| crystal | symmetry | system | method | remark | result | measured |
|---|---|---|---|---|---|---|
| rock-salt scandium(III) nitride | - | - | WC | - | volume 11.2 Å³/atom | volume = 10.94 Å³/atom (diffraction) |
| Ba2CPNBr2 | Cm | - | PBEsol | - | energy of formation -1.32 eV/atom | - |
| Ni3Sb | P6_3/mmc | - | HSE06 | doubtful: it includes the strain energy of another functional's geometry | energy of formation -0.17 eV/atom | Ni3Sb (δ, Pmmn): formation enthalpy = -75.3 kJ/mol |
| KCsCAs2 | C2/m | periodic 2/2 multilayer | DD-r2SCANH | - | computed band gap 2.75 eV | - |
| YLuH2ClI3 | P3m1 | 2 + 2 superlattice | r2SCAN+rVV10 | - | hole mass (harmonic mean over directions) 1.408 m_e | - |
| SnY | Cmcm | - | r2SCAN | - | lattice constant a 4.495 Å; lattice constant b 11.42 Å; lattice constant c 4.291 Å; density 6.259 g/cm³; mean distance to the nearest neighbour 3.064 Å; mean distance from Sn to its 9 nearest neighbours 3.178 Å | - |
| NiGaV6 | P-4m2 | periodic 2/2 multilayer | PET-OMat-S (machine-learned potential) | - | energy of formation -0.17 eV/atom | - |
| orthorhombic CuSrO2 | - | - | r2SCAN | - | density of states within about 0.4 eV of the Fermi level 0.176 states/eV per atom | - |
| TiNbMoRu4Ag | P4/mmm | 1 + 1 superlattice | MS-PBEl | - | volume 15.1 Å³/atom | - |
| Ni4Co4N | I4/mmm | periodic 1/1 multilayer | SevenNet-l3i5 (machine-learned potential) | - | energy of formation -0.01 eV/atom | - |
| Cu3CoCd4 | P4/mmm | - | HSE06 | - | computed band gap 0.00 eV | - |
| HfZrNb4N2 | P4mm | 1 + 1 superlattice | PET-OMAD-S (machine-learned potential) | - | energy of formation -0.93 eV/atom | - |
| MnSeTe | - | two-dimensional (2D) nanosheet | HSE06 | doubtful: it includes the strain energy of another functional's geometry | energy of formation -0.39 eV/atom | - |
| Rh5Ir5Mn2 | Pmmm | periodic 1/1 multilayer | PBEsol | - | energy of formation -0.08 eV/atom | - |
| Cu2NaKTeSe | P-3m1 | periodic 2/2 multilayer | PBEsol | - | density 4.626 g/cm³; mean distance to the nearest neighbour 2.735 Å; lattice constant a 4.258 Å; lattice constant c 18.10 Å; mean distance from Te to its 3 nearest neighbours 2.460 Å; mean distance from Se to its 3 nearest neighbours 2.459 Å | - |
| FeMnNb | Imma | - | PET-OMat-S (machine-learned potential) | - | volume 13.1 Å³/atom | - |
| chalcopyrite zinc silicon diarsenide | - | - | HSE06 | - | hole mass (harmonic mean over directions) 0.210 m_e | - |
| ordered Mg0.5Cd0.5Se | I-42d | - | BLYP | - | energy of formation -1.12 eV/atom | - |
| Ir3Co3Ti2 | R-3m | periodic 2/2 multilayer | SOGGA | - | energy of formation -0.45 eV/atom | - |
| Nb2SiC | P63/mmc | - | PBEsol | - | energy of formation -0.66 eV/atom | - |
| SnAlAg2Co4 | P4/mmm | periodic 1/1 multilayer | LDA | - | net moment 0.31 μB/atom | - |
| MgCaSrBa | P4mm | periodic 1/1 multilayer | HSE06 | - | density of states within about 0.4 eV of the Fermi level 0.941 states/eV per atom; highest zone-centre vibration of the computed cell 159.2 cm⁻¹ | - |
| AuCoCaSiGe | Imm2 | periodic 1/1 multilayer | HSEsol | - | net moment 0.38 μB/atom | - |
| Pt3Al3Ti2 | R-3m | periodic 1/1 multilayer | OFR2 | doubtful: it includes the strain energy of another functional's geometry | energy of formation -0.77 eV/atom | - |
| NiCsS2 | R-3m | - | SOGGA | - | density of states within about 0.4 eV of the Fermi level 0.653 states/eV per atom; spin polarisation near the Fermi level 45.02 %; largest spin moment on one atom 0.610 μB | - |
| Al2CoIr2FeMn2 | P-4m2 | - | r2SCAN+rVV10 | - | net moment 1.38 μB/atom | - |
| Cu3KRb2AsP | R3m | - | PBEsol | - | volume 25.1 Å³/atom | - |
| Ga2AuPdZr2 | P-6m2 | periodic 1/1 multilayer | PET-OMAD-S (machine-learned potential) | - | energy of formation -0.70 eV/atom | - |
| AgYTe2 | P-3m1 | - | optB88-vdW | - | mean electron mass 0.49 m_e | - |
| WTa2 | P4/mmm | - | AM05 | - | density of states within about 0.4 eV of the Fermi level 0.930 states/eV per atom | - |
| Ti3Te2Se | R32 | - | HSE06 | - | computed band gap 0.00 eV | - |
| AlTlPAs | Pmm2 | - | r2SCAN | - | lattice constant a 4.119 Å; lattice constant b 4.137 Å; lattice constant c 11.74 Å; density 5.598 g/cm³; mean distance to the nearest neighbour 2.498 Å; mean distance from As to its 4 nearest neighbours 2.524 Å | - |